First-principles data

AlPtMo3Nb3 [Pmm2] | DFT-PBEsol | lattice constant a: 5.010 Å | lattice constant b: 5.046 Å | lattice constant c: 5.048 Å | density: 10.26 g/cm³ | mean distance to the nearest neighbour: 2.573 Å
Pb2NiF6 [P-3] | rVV10 | density: 7.811 g/cm³ | mean distance to the nearest neighbour: 2.160 Å | lattice constant a: 5.851 Å | lattice constant c: 4.210 Å | mean distance from the Pb site to its 9 nearest neighbours: 2.638 Å
CdGaCsBr6 [P312], constrained to the CsScCdBr6 lattice | hybrid DFT (HSE06) | theoretical band gap: 3.62 eV
ordered Nb0.5Ta0.5Mo2 [Cmmm], [100], [001] shear strain component = +4.5% | DFT-PBEsol | density of states within about 0.2 eV of the Fermi level: 0.451 states/eV per atom | energy relative to the unstrained cell: 15.23 meV/atom | shear stress: 6.659 GPa
Cs2LiCdF6 [I4/mmm] | DFT-PBEsol (remark: doubtful: the average over energy may be far from the value at the Fermi level itself, and can even change the other way) | density of states within about 0.2 eV of the Fermi level: 0.846 states/eV per atom
YGdAl4 [F-43m] | DFT (r2SCAN) | density of states within about 0.2 eV of the Fermi level: 0.431 states/eV per atom | spin polarisation near the Fermi level: -29.83 % | largest spin moment on one atom: 7.451 μB
GaRh2Ba [R-3m] | DFT-PBEsol | phonon-limited resistivity at 300 K: 49.1 μΩ cm
α-mercury sulfide, ε_[0001] = +0.75%, uniaxial | GW (G0W0@HSE06) | theoretical smallest direct gap: 2.677 eV; vs measured: unstrained HgS (P3221): band gap = 2.0 eV
SnGe4C [I-4m2], -0.75% (001) biaxial strain | DFT (r2SCAN) | volume: 20.4 Å³/atom
AgPdY2 [P4/mmm] | HSE03 | theoretical band gap: 0.00 eV
Cd2LaCaSi2 [Imm2] | r2SCAN+rVV10 (remark: doubtful: the cell and its end members may not have kept one structure) | energy of mixing from LaCdSi and CaCdSi in the P63/mmc structure: 24.49 meV/atom
CdHgBeS3 [Imm2] | hybrid DFT (HSE06) | theoretical band gap: 1.94 eV
MgSrNBr [R-3m] | DFT (LDA) | volume: 18.7 Å³/atom
GeHgSeTe [P-6m2] | DFT (LDA) (remark: doubtful: it includes the strain energy of another functional's geometry) | formation energy: 0.03 eV/atom
KScS2 [R-3m] | DFT (LDA) | formation energy: -2.07 eV/atom
HgTe [F-43m], +2% uniaxial strain along [111] | PET-OMat-S (machine-learned potential) | energy relative to the unstrained cell: 2.789 meV/atom | uniaxial stress, positive in tension: 1.121 GPa